Sm3Si2O8Cl (Pnma): calculated and measured properties

Volume
- calculated, r²SCAN: 14.16 Å³/atom
- experiment: 14.14 Å³/atom (diffraction)